{"formula": "As2GeO7", "sg": "P2_1", "xc": "DFT (r2SCAN)", "computed VBM–CBM gap [eV]": 3.38}
{"formula": "CoNiAs", "sg": "Amm2", "xc": "DFT (r2SCAN)", "computed VBM–CBM gap [eV]": 0.00}
{"formula": "Cs3La4O21PbTa5", "sg": "P1", "xc": "DFT (r2SCAN)", "computed VBM–CBM gap [eV]": 3.39}
{"formula": "(CS2)(S12)", "sg": "R-3m", "xc": "evGW0", "computed VBM–CBM gap [eV]": 4.19}
{"formula": "Au6Sn5", "sg": "C2/c", "xc": "DFT (r2SCAN)", "computed VBM–CBM gap [eV]": 0.00}
{"formula": "Ag2BeGeSe4", "sg": "I-4", "xc": "hybrid DFT (HSE06)", "computed VBM–CBM gap [eV]": 1.69}
{"formula": "Ga3Re2Si3W", "sg": "Pmmn", "xc": "DFT (r2SCAN)", "computed VBM–CBM gap [eV]": 0.00}
{"formula": "Ba35MgO36", "sg": "P3m1", "xc": "r2SCAN0", "computed VBM–CBM gap [eV]": 4.91}
{"formula": "As4BeGe2Zn", "sg": "I-4", "xc": "DD-RSH-CAM with spin-orbit coupling", "computed VBM–CBM gap [eV]": 1.23}
{"formula": "CaSnAs2", "sg": "I-42d", "xc": "HSE06+D3", "computed VBM–CBM gap [eV]": 1.26}
{"formula": "Y16MnGa15O48", "sg": "P-1", "xc": "r2SCANh", "computed VBM–CBM gap [eV]": 2.41}
{"formula": "GeOs2Ti", "sg": "Fm-3m", "xc": "DFT (r2SCAN)", "computed VBM–CBM gap [eV]": 0.00}
{"formula": "AlGa2N3", "sg": "Imm2", "xc": "DD-RSH-CAM with spin-orbit coupling", "computed VBM–CBM gap [eV]": 4.32, "experiment": "AlGa2N3 (alloy, P63mc): band gap 4.09 eV (film, photoluminescence peak)"}
{"formula": "GaInSeTe", "sg": "Pnma", "xc": "hybrid DFT (HSE06)", "computed VBM–CBM gap [eV]": 1.49}
{"formula": "Li9MoN5", "sg": "I-4", "xc": "evGW0", "computed VBM–CBM gap [eV]": 4.05}
{"formula": "Ba2InScSe5", "sg": "Cmc2_1", "xc": "hybrid DFT (HSE06)", "computed VBM–CBM gap [eV]": 2.19}